Calculated properties

[DFT (PBEsol)] NaPd3AsP5 (P21/c, monoclinic): computed energy band gap = 0.07 eV
[HSE06 hybrid DFT] CaMgMo6S8 (calcium magnesium molybdenum sulfide) (P1, triclinic): computed energy band gap = 2.05 eV
[HSE06 hybrid DFT] Pa4HfV4Si3O28 (R3, rhombohedral): computed energy band gap = 4.53 eV
[HSE06 hybrid DFT] SrCe2O4 (strontium cerium oxide) (P63/mmc, hexagonal): computed energy band gap = 2.14 eV
[r2SCAN meta-GGA] La2Tm3Ru2 intermetallic (I4/mmm, tetragonal) (remark: 4f levels left out): computed energy band gap = 0.00 eV
[HSE06 hybrid DFT] Ba12H5I12F7 (P222): computed energy band gap = 4.68 eV
[an optimally tuned hybrid with spin-orbit coupling] Li2MgHfO4 (lithium magnesium hafnium oxide) (P2/c, monoclinic): computed energy band gap = 7.99 eV
[HSE06 hybrid DFT] Zn2Ni3O8 (zinc nickel oxide) (C2/m, monoclinic): computed energy band gap = 2.40 eV
[HSE06 hybrid DFT] MgSc2O4 (magnesium scandium oxide) (Fd-3m, cubic): computed energy band gap = 5.73 eV
[HSE06 hybrid DFT] BaHgSe2 (barium mercury selenide) (Cmc21, orthorhombic): computed energy band gap = 2.64 eV [experimental value: BaHgSe2 (Pmc21): band gap 1.56 eV (optical diffuse reflectance spectroscopy)]
[G0W0 with spin-orbit coupling] AgIn3Te2Se3 (P1): computed energy band gap = 1.20 eV
[HSE06 hybrid DFT] Mg3B2N4 (Ccce): computed energy band gap = 3.86 eV